Calculated properties

PET-OMat-S (machine-learned potential) predicts that HfVAl (P4/nmm) (remark: without LO-TO splitting) has a highest-frequency Γ mode without LO–TO splitting of 351 1/cm.
r2SCAN predicts that A15 Cr₃Ge (-3% biaxial (001) strain at constant perpendicular cell length) has a lowest zone-center optical phonon frequency (negative if imaginary) of 168.0 1/cm.
PBEsol predicts that SrH₂CaO₂BrCl (Cm) has a cell volume per atom of 18.0 Å^3/atom.
HSE06 gives Al₂In₂P₃As (P3m1) (remark: without LO-TO splitting) a highest-frequency Γ mode without LO–TO splitting of 439 1/cm.
r2SCAN gives α-Ti (-0.5% [11-20] uniaxial strain) (remark: without LO-TO splitting) a highest-frequency Γ mode without LO–TO splitting of 169 1/cm.
LC-ωPBE predicts that Sr2AlNbO6 (Fm-3m) (+2% biaxial strain in the (111) plane) has a calculated electronic band gap of 9.91 eV.
SOGGA predicts that GdVO₄ (I4₁/amd) has a cell volume per atom of 13.5 Å^3/atom. Experiment gives GdVO4 (I41/amd) a volume of 13.86 Å³/atom (293 K, diffraction).
rSCAN predicts that Ba₄CaTe₅ (I4/mmm) (remark: doubtful: it includes the strain energy of another functional's geometry) has a formation energy per atom of -2.01 eV atom⁻¹.
evGW0@r²SCAN gives B₇N₄P₃ (I-4m2) a calculated electronic band gap of 1.70 eV.
HSE06 predicts that Ti2NbCuAl4 (Pmmm) has a calculated electronic band gap of 0.00 eV.
r²SCAN+rVV10 predicts that Zr3S2Se4 (R3) (+1% uniaxial strain along [0001]) has a calculated electronic band gap of 0.83 eV.
HSE06 gives TaNbGe (Fmmm) (+1% [001] uniaxial strain) (remark: without LO-TO splitting) a highest-frequency Γ mode without LO–TO splitting of 307 1/cm.
PBEsol gives Ir2PdGe3 (P4/mmm) a lowest zone-center optical phonon frequency (negative if imaginary) of 31.96 1/cm.
PET-MAD-S 1.6 (machine-learned potential) gives In₂AlP₂As (P3m1) a cell volume per atom of 24.8 Å^3/atom.
PET-MAD-S 1.6 (machine-learned potential) gives La₃HfSc₂Ga₆ (Cmmm) a highest Gamma-point phonon wavenumber of the calculated cell of 210.1 1/cm.
GFN1-xTB (tight binding) gives Si4GeSn3 (P2) (+2.4% uniaxial strain along [001]) a cell volume per atom of 24.9 Å^3/atom.
MACE-MPA-0+D3(BJ) (machine-learned potential) predicts that half-Heusler HfPdSn (F-43m) (at 0.5 GPa) has a cell volume per atom of 20.8 Å^3/atom. When HfPdSn (F-43m) at ambient pressure is measured, the volume is 20.83 Å³/atom (diffraction).
PBEsol+DMFT predicts that MnIrCo₄ (F-43m) has a largest persistent d-electron local moment in the paramagnet of 3.574 Bohr magnetons and a largest equal-time local magnetic moment of any d shell of 3.742 Bohr magnetons.
LDA predicts that Cr₂AlGaS₆ (Cm) has a conduction-band effective mass of 0.94 m_e.
SG4 gives Ag2PdSn (Amm2) (on the lattice of Ag2InSn) a calculated electronic band gap of 0.00 eV.
r²SCAN+D3(BJ) gives K₂AuAgS₂ (C2/m) (remark: without LO-TO splitting) a highest-frequency Γ mode without LO–TO splitting of 352 1/cm.
TASK predicts that NbS₂F₂ (P-1) (pressurized to 1 GPa) has a calculated electronic band gap of 1.98 eV.
vdW-DF2 gives SnZnSe₂ (R3m) (pressurized to 1 GPa) a calculated direct gap E_g,dir of 0.798 eV.
r2SCAN predicts that Mo₃N (R-3c) (at the lattice parameters of Ti₃N) has a mean nearest-neighbour (NN) spacing of 2.098 Å and an average distance from the Mo site to its 2 nearest neighbors of 2.098 Å.